Simulation summary

## Hf4N5Zr (#166), (0001) plane strained biaxially by -1%
PBEsol results
strain normal to the (0001) plane: 0.901 %

## 2H-Se2W, uniaxial strain ε = -1.5% along [0001]
GFN1-xTB (tight binding) results
volume: 19 Å³ per atom
expt.: unstrained Se2W (P63/mmc): volume 20.15 Å³/atom (diffraction)

## GeSi2Sn (#115), (001) plane strained biaxially by -2%
LDA results
remark: without LO-TO splitting
highest zone-center phonon frequency: 393 cm⁻¹

## LiPd (#221), at the lattice parameters of MgPd
PBE results
mean distance to the nearest neighbour: 2.761 Å
mean distance from the Li site to its 8 nearest neighbours: 2.761 Å

## Ga8Se5S3 (P3m1)
MACE-MPA-0+D3(BJ) (machine-learned potential) results
volume: 24 Å³ per atom

## hexagonal close-packed Nb
PBEsol results
volume: 18 Å³ per atom
expt.: Nb (Im-3m): volume 18.07 Å³/atom (diffraction)

## O6Pb2SnTi (#225), (001) plane strained biaxially by -2.25%
r2SCAN+SOC results
volume: 13 Å³ per atom

## AsNi2Sb (#187), external pressure of 4 GPa
PBE results
volume: 16 Å³ per atom

## Sn2NBr, sheet, +0.8% uniaxial strain in its plane, at right angles to a shortest lattice vector
HSE06@PBE results
calculated smallest direct gap: 1.206 eV

## Mo2S7TeW2 (#156)
GFN1-xTB (tight binding) results
elastic constant C13: 16.37 GPa
elastic constant C33: 103.4 GPa
elastic constant C44: 12.37 GPa
Poisson's ratio (Hill average): 0.261

## Mo (#139)
LDA results
density of states within about 0.4 eV of the Fermi level: 0.957 states/eV per atom

## O4SiSn (#216)
PBEsol results
shear modulus (Hill average): 22.69 GPa
Young's modulus (Hill average): 63.67 GPa
elastic constant C11: 124.3 GPa
elastic constant C12: 101.9 GPa
elastic constant C44: 36.28 GPa
Poisson's ratio (Hill average): 0.403

## TiBiFe2O6 (R3)
PBE results
remark: doubtful: the average over energy may be far from the value at the Fermi level itself, and can even change the other way
density of states within about 0.2 eV of the Fermi level: 0.711 states/eV per atom
spin polarisation near the Fermi level: 22.14 %

## BaFLiTe (#129), (110) plane strained biaxially by -2.4%
PET-MAD-S 1.6 (machine-learned potential) results
volume: 24 Å³ per atom

## CuGe2Zn3O6 (P4mm), at 1.5 GPa
rev-vdW-DF2 results
remark: doubtful
density of states within about 0.4 eV of the Fermi level: 0.155 states/eV per atom

## Co3Pd (P-6m2)
EAM (force field) results
remark: without LO-TO splitting
highest zone-center phonon frequency: 301 cm⁻¹